Calculated properties

double perovskite Ba$_{2}$MgWO$_{6}$ (Fm-3m, #225), -1.6% biaxial strain in the (001) plane / PBEsol (remark: without LO-TO splitting) / ω$_{max}$(Γ): 827 cm^-1; vs experimental value: unstrained Ba2MgWO6 (Fm-3m): highest zone-centre phonon = 812 cm⁻¹ (powder, Raman)
In$_{5}$AlP$_{6}$ (P3m1, #156) / PET-MAD-S 1.6 (machine-learned potential) / lowest q = 0 optical phonon frequency ν$_{opt}$ (minus sign if imaginary): 35.33 cm^-1
AuPd$_{3}$ (R-3m, #166) / EAM (force field) / volume: 15 Å3/atom
InGa$_{3}$P$_{4}$ (R3m, #160), +3% biaxial strain in the (0001) plane / PBEsol / electron effective mass m*: 0.13 m_e
Ga$_{2}$AsSb (P3m1, #156) / PBE / volume: 27 Å3/atom
AgMoO$_{3}$ (Pm-3m, #221) / MACE-MPA-0 (machine-learned potential) / lowest q = 0 optical phonon frequency ν$_{opt}$ (minus sign if imaginary): 75.86 cm^-1
Zn$_{2}$LaSbO$_{6}$ (R-3, #148) / PBEsol / electron effective mass m*: 0.38 m_e
Ru$_{3}$Pt (Pm-3m, #221) / PBEsol / volume: 14 Å3/atom
CsCl-type MgPd (Pm-3m) / PBE / bulk modulus B: 94 GPa
Cd2As3I (C2/c), +4.5% biaxial strain in the (001) plane, other dimensions held / PBEsol (remark: doubtful) / electron effective mass m*: 0.28 m_e
Hg$_{3}$STe$_{2}$ (I-4m2, #119) / PBE / volume: 33 Å3/atom
Ga$_{5}$Al$_{3}$As$_{8}$ (P3m1, #156), P3m1 order with 25% unlike pairs / PBE / formation energy from the elements: -0.4 eV atom⁻¹
Mg4S2SeTe (P3m1), -4.5% biaxial strain in the (0001) plane / PBE (remark: doubtful) / mean electronic dielectric constant ε$_{∞}$: 4.774 / directionally averaged long-wavelength refractive index: 2.185
K$_{2}$AgCoF$_{6}$ (Fm-3m, #225) / PBE (remark: doubtful) / minimum first-shell distance around Ag: 2.326 angstrom / largest Ag–ligand distance in the first coordination shell: 2.326 angstrom
PdCuSn$_{2}$ (Pnnm, #58) / LDA / DOS within ~0.2 eV of E$_{F}$: 0.381 states/eV per atom
wurtzite ZnS, started as wurtzite / PBEsol / calculated direct gap E$_{g}$,dir: 1.926 eV; vs experimental value: band gap = 3.91 eV (2H, 2 K, gap at Gamma)
TlLuS$_{2}$ (R-3m, #166), -1% uniaxial strain along [0001] / PBEsol / lattice parameter along the a axis: 3.882 angstrom / lattice parameter c: 21.94 angstrom / ρ$_{calc}$: 7.715 g/cm3 / ⟨d$_{NN}$⟩: 2.789 angstrom / minimum first-shell distance around Lu: 2.671 angstrom / largest Lu–ligand distance in the first coordination shell: 2.671 angstrom; vs experimental value: unstrained TlLuS2 (alpha-NaFeO2 type, R-3m): a = 3.98, c = 22.59 Å
BaPbTi$_{2}$O$_{6}$ (Pm, #6), -1.5% biaxial strain in the (001) plane / PBE / harmonic average of the effective mass of holes over crystal directions: 0.612 m_e
TiSiSb$_{2}$O (Cm, #8) / PBE / DOS within ~0.4 eV of E$_{F}$: 0.410 states/eV per atom
LiF (Fm-3m) / SCAN / ν$_{H}$: 0.206 / speed of sound (longitudinal, polycrystalline): 7.706 km s⁻¹ / transverse sound velocity v$_{t}$ of the polycrystalline aggregate: 4.686 km s⁻¹ / Debye characteristic temperature from elastic data: 768.5 K; vs experimental value: Poisson's ratio = 0.225, longitudinal speed of sound = 7.154 km/s (rock salt, 298 K, adiabatic, Hill average from single-crystal constants, ultrasonic pulse), transverse speed of sound = 4.31 km/s, Debye temperature = 735 K (cubic)
PbZnS$_{2}$ (R-3m, #166) / RPBE (remark: doubtful: it includes the strain energy of another functional's geometry) / formation energy from the elements: -0.4 eV atom⁻¹
GaAlB$_{2}$N$_{4}$ (P3m1, #156) / r2SCAN / electron effective mass m*: 0.47 m_e
PbSnTi$_{2}$O$_{6}$ (P4/mmm, #123), on the lattice of PbSnZr2O6 / revTPSS (remark: doubtful) / harmonic average of the effective mass of holes over crystal directions: 0.481 m_e
K2Ag2SeTe (P4mm), +2% biaxial strain in the (001) plane / PBEsol / out-of-plane strain ε$_{⊥}$ for the (001) orientation: -1.906 %